Simulation summary

crystal	space group	functional	result	experiment
monoclinic Al3PAs2	Cm	DFT-PBEsol	crystallographic density D_x 3.276 g/cm^3; ⟨d_NN⟩ 2.409 Å; unit-cell parameter a 6.875 Å; lattice constant b 11.91 Å; cell parameter along the c axis 6.876 Å; β (conventional cell) 109.5 deg	-
orthorhombic AlGa3N2As2	Cmm2	DFT-PBEsol	crystallographic density D_x 5.303 g/cm^3; ⟨d_NN⟩ 2.100 Å; unit-cell parameter a 7.111 Å; lattice constant b 7.185 Å; cell parameter along the c axis 5.075 Å; As-site bond length averaged over the 4 nearest neighbours 2.372 Å	-
rock-salt ScP	Fm-3m	DFT-PBE	crystallographic density D_x 3.359 g/cm^3; ⟨d_NN⟩ 2.658 Å; unit-cell parameter a 5.315 Å; Sc-site bond length averaged over the 6 nearest neighbours 2.658 Å	density = 3.365 g/cm³ (NaCl type, powder, x-ray density), a = 5.312 Å (diffraction)
Cd4S3Se	Pm	DFT-PBEsol	crystallographic density D_x 5.059 g/cm^3; ⟨d_NN⟩ 2.537 Å; unit-cell parameter a 6.798 Å; lattice constant b 4.174 Å; cell parameter along the c axis 7.229 Å; β (conventional cell) 90.03 deg	-
trigonal VS2	P-3m1	PBE+D3(BJ)	crystallographic density D_x 3.974 g/cm^3; ⟨d_NN⟩ 2.338 Å; unit-cell parameter a 3.147 Å; cell parameter along the c axis 5.606 Å; V-site bond length averaged over the 6 nearest neighbours 2.338 Å	a = 3.29, c = 5.66 Å (octahedral, metal-rich sample)
cubic NbP	F-43m	DFT-PBE	crystallographic density D_x 4.740 g/cm^3; ⟨d_NN⟩ 2.415 Å; unit-cell parameter a 5.578 Å; shortest interatomic distance involving Nb 2.415 Å	NbP (tetragonal, I41md): density = 6.5 g/cm³ (298 K)
tetragonal ScLa3O4Cl4	I4mm	DFT-PBE	crystallographic density D_x 4.831 g/cm^3; ⟨d_NN⟩ 2.511 Å; unit-cell parameter a 5.683 Å; cell parameter along the c axis 14.21 Å; Sc-site bond length averaged over the 4 nearest neighbours 2.083 Å	-
trigonal ZnCaO2	P3m1	DFT-PBEsol	crystallographic density D_x 3.940 g/cm^3; ⟨d_NN⟩ 2.028 Å; unit-cell parameter a 3.510 Å; cell parameter along the c axis 5.429 Å; Ca-site bond length averaged over the 4 nearest neighbours 2.181 Å	-
hexagonal IrS2	P63/mmc	PBE+D3(BJ)	crystallographic density D_x 8.121 g/cm^3; ⟨d_NN⟩ 2.397 Å; unit-cell parameter a 3.352 Å; cell parameter along the c axis 10.77 Å; shortest interatomic distance involving Ir 2.397 Å	IrS2 (Pnma): density = 8.43 g/cm³ (300 K)
orthorhombic Cu3MgO4	Amm2	DFT-PBEsol	crystallographic density D_x 4.882 g/cm^3; ⟨d_NN⟩ 1.916 Å; unit-cell parameter a 3.192 Å; lattice constant b 7.571 Å; cell parameter along the c axis 7.851 Å; Cu-site bond length averaged over the 4 nearest neighbours 1.942 Å	-
tetragonal Ti3Sr2BaO9	P4/mmm	DFT-r2SCAN	crystallographic density D_x 5.424 g/cm^3; ⟨d_NN⟩ 2.124 Å; unit-cell parameter a 3.942 Å; cell parameter along the c axis 11.82 Å; Ti-site bond length averaged over the 6 nearest neighbours 1.971 Å	-
monoclinic AlIn5SbPAs4	Pm	DFT-PBE	crystallographic density D_x 5.023 g/cm^3; ⟨d_NN⟩ 2.615 Å; unit-cell parameter a 7.541 Å; lattice constant b 4.330 Å; cell parameter along the c axis 10.66 Å; β (conventional cell) 90.09 deg	-
B33 AlZr	-	DFT-r2SCAN	crystallographic density D_x 5.007 g/cm^3; ⟨d_NN⟩ 2.764 Å; unit-cell parameter a 3.358 Å; lattice constant b 10.90 Å; cell parameter along the c axis 4.282 Å; Zr-site bond length averaged over the 13 nearest neighbours 3.131 Å	density = 5.02 g/cm³ (X-ray density, Guinier X-ray diffraction), a = 3.359, b = 10.887, c = 4.274 Å (polycrystal, X-ray powder films, on the paper's own axes)
Rb2KCrF6	Fm-3m	DFT-PBEsol	crystallographic density D_x 3.688 g/cm^3; ⟨d_NN⟩ 2.209 Å; unit-cell parameter a 8.781 Å; Cr-site bond length averaged over the 6 nearest neighbours 1.911 Å	a = 8.817 Å (diffraction)
tetragonal GeSb2Te4	I-4m2	DFT-PBEsol	crystallographic density D_x 6.423 g/cm^3; ⟨d_NN⟩ 2.962 Å; unit-cell parameter a 6.002 Å; cell parameter along the c axis 11.86 Å; Sb-site bond length averaged over the 6 nearest neighbours 3.012 Å	GeSb2Te4 (stable, layered, R-3m): density = 6.467 g/cm³ (calculated from lattice parameters)
hexagonal TaN	P63/mmc	DFT-PBEsol	crystallographic density D_x 15.47 g/cm^3; ⟨d_NN⟩ 2.198 Å; unit-cell parameter a 2.946 Å; cell parameter along the c axis 5.568 Å; Ta-site bond length averaged over the 6 nearest neighbours 2.198 Å	a = 3.048, c = 4.918 Å (diffraction); TaN (hexagonal, P-62m): density = 14.1 g/cm³ (directly measured, not X-ray density)